DFT results

Compound; Space group; Method; Result; experiment
MgTi2O4; R3m; r²SCAN; volume 10.9 Å³ per atom; -
NaBaFeF5; I4/mmm; r²SCAN; volume 14.2 Å³ per atom; -
Na3PdO2; Ibam; r²SCAN; volume 13.7 Å³ per atom; -
Gd(OH)2Br; P21/m; r2SCAN+rVV10; volume 12.7 Å³ per atom; -
Ba3HgCd5P6; P31m; DD-RSH-CAM with spin-orbit coupling; calculated excess of the least direct gap over the band gap by DD-RSH-CAM 0.00 eV; -
NbBO4; I41/amd; r2SCAN+U; volume 8.9 Å³ per atom; volume = 8.81 Å³/atom (diffraction)
Ti5Ir3C; P63/mcm; r²SCAN; "density 10.65 g/cm³; energy above competing phases 113 meV/atom; cohesive energy 6.63 eV/atom; states at Fermi level 0.95 per eV per atom"; -
LiCrV6O8; C2/m; r2SCAN+U; volume 9.8 Å³ per atom; -